Mo8Ga41 (R-3): calculated and measured properties

### Volume
| source | value | notes |
|---|---|---|
| r²SCAN | 17.29 Å³/atom | calculated |
| revTPSS | 17.01 Å³/atom | calculated |
| expt. | 17.43 Å³/atom | 300 K, diffraction |

### Band gap
| source | value | notes |
|---|---|---|
| revTPSS | 0.00 eV | calculated |
| r²SCAN | 0.00 eV | calculated |
| expt. | 0 eV | a metal, no gap |